DFT results

We ran rev-vdW-DF2 on SnReS₂Se₂ (No. 156) and found that its volume is 22 Å³ per atom. When CuInAl (No. 216) is calculated with SevenNet-0 (machine-learned potential), the shear modulus (Hill average) is 15.37 GPa, the Young's modulus (Hill average) is 43.09 GPa, the elastic constant C11 is 96.26 GPa, the elastic constant C12 is 61.74 GPa, the elastic constant C44 is 14.22 GPa and the Poisson's ratio (Hill average) is 0.402. When vacancy-ordered double perovskite Cs₂PbCl₆ (No. 225) is calculated with PBEsol, the calculated band gap is 1.4 eV. When Ag2MnSnS4 (I-42m) (+2% biaxial strain in the (001) plane, other dimensions held) is calculated with PBEsol, the magnetic moment is 0.6 μB per atom. We ran optB88-vdW on KLaSnNbO₆ (No. 216) (under 2.5 GPa) and found that its calculated band gap is 0.0 eV. We ran MACE-MPA-0+D3(BJ) (machine-learned potential) on ordered MoS₁.₇₅Se₀.₂₅ (No. 156) (under 1 GPa) and found that its volume is 18 Å³ per atom. When Na4BaS2Cl2 (P4/mmm) is calculated with HSE06@PBE, the calculated smallest direct gap is 3.447 eV. We ran rVV10 on GeScSb₃S₇ (No. 156) and found that its density is 4.122 g/cm³, its mean distance to the nearest neighbour is 2.682 Å, its lattice constant a is 3.905 Å, its lattice constant c is 21.58 Å and its mean distance from the Sc site to its 6 nearest neighbours is 2.656 Å. When tetragonal LaC2 (I4/mmm) is calculated with AM05+SOC, the density of states within about 0.2 eV of the Fermi level is 0.330 states/eV per atom and the mean Fermi velocity is 7.383 10⁵ m/s. When ordered Zr₀.₅Ti₀.₅NbN₂ (No. 12) (-1% axial strain in the [100] direction) is calculated with PBEsol, the density of states within about 0.2 eV of the Fermi level is 0.331 states/eV per atom. When BaMgBiCl (No. 129) (under 1.5 GPa) is calculated with r²SCAN, the density of states within about 0.2 eV of the Fermi level is 0.236 states/eV per atom. When L10 PtZn (No. 123) is calculated with r²SCAN (remark: doubtful: it includes the strain energy of another functional's geometry), the formation energy is -0.6 eV per atom. When TaWMoP₃ (No. 38) is calculated with PBEsol, the volume is 15 Å³ per atom. We ran GLLB-SC on BaCaOSe (No. 123) (under 3 GPa) (remark: doubtful) and found that its hole mass (harmonic mean over directions) is 1.011 m_e. When AlB₂N₃ (No. 44) (sheared by +2.25% between the [010] and [001] axes) is calculated with HSE06@PBE, the calculated band gap is 4.4 eV. We ran HSE06 on KCuO (No. 15) (under 2.5 GPa) and found that its calculated band gap is 3.0 eV. We ran PBE on Ruddlesden-Popper Ba₂PbO₄ (sheared by +5.4% between the [001] and [110] axes) (remark: doubtful) and found that its static dielectric constant is 41. When IrCoNiSi₆ (No. 107) (-1.5% equibiaxial strain in (001)) is calculated with PET-MAD-S 1.6 (machine-learned potential), the volume is 13 Å³ per atom. Measurements on CdS (F-43m) find a volume of 24.81 Å³/atom (diffraction). When NaCl-type CdS is calculated with PBE+D3(BJ), the volume is 20 Å³ per atom. We ran PBE on Zn2SSe (P3m1) (+1% biaxial strain in the (0001) plane) and found that its volume is 22 Å³ per atom. Experimentally, unstrained C (diamond, Fd-3m) has a highest zone-centre phonon of 1332 cm⁻¹ (single crystal, T2g, Raman). We ran GFN1-xTB (tight binding) on C (R-3m) (+1% uniaxial strain along [11-20]) (remark: without LO-TO splitting) and found that its highest zone-center phonon is 1491 cm⁻¹. When Cu2CoAl (P-3m1) is calculated with r²SCAN, the volume is 12 Å³ per atom. In the lab, unstrained CuO (C2/c) shows a density of 6.4 g/cm³ (293 to 298 K). We ran PBE on CuO (No. 131) (-1.5% equibiaxial strain in (001)) and found that its lattice constant a is 2.913 Å, its lattice constant c is 5.239 Å, its density is 5.943 g/cm³, its mean distance to the nearest neighbour is 1.959 Å, its shortest distance from Cu to its first shell of neighbours is 1.959 Å and its longest distance from Cu to its first shell of neighbours is 1.959 Å. When In2GaAlN4 (P3m1) (-0.5% biaxial strain in the (0001) plane) is calculated with GW (G₀W₀@PBEsol), the calculated band gap is 1.1 eV. We ran r²SCAN+D3(BJ)-ATM on ordered Sr₀.₅Ca₀.₅Zr₀.₅Ti₀.₅O₃ (No. 112) (under uniaxial strain of +2% in the [001] direction, other dimensions fixed) (remark: doubtful) and found that its electron effective mass is 1.31 electron masses. When In3Ga3NAs5 (Pm) is calculated with PBEsol, the lattice constant a is 6.994 Å, the lattice constant b is 4.023 Å, the lattice constant c is 9.797 Å, the density is 5.676 g/cm³, the mean distance to the nearest neighbour is 2.332 Å and the β of the conventional cell is 90.17 °. When ordered Cd₀.₅Zn₀.₅S₀.₇₅Se₀.₂₅ (No. 156) (+0.5% equibiaxial strain in (0001)) is calculated with r²SCAN+rVV10, the volume is 23 Å³ per atom. We ran PBE on ordered Cd₀.₆Hg₀.₄Te (No. 160) (under 0.5 GPa) and found that its volume is 36 Å³ per atom. We ran PBE on Ti4MoN5 (R-3m) (-1% biaxial strain in the (0001) plane) and found that its volume is 10 Å³ per atom. We ran PBEsol on FeNiO₂ (No. 123) and found that its density of states within about 0.2 eV of the Fermi level is 1.007 states/eV per atom, its mean Fermi velocity is 1.837 10⁵ m/s, its spin polarisation near the Fermi level is -58.02 % and its largest spin moment on one atom is 3.734 μB. We ran PBE on YNbO₄ (No. 4) and found that its formation energy is -3.1 eV per atom. We ran PBEsol on ordered Ga₀.₂₅Sc₀.₇₅N (No. 187) and found that its static dielectric constant is 36.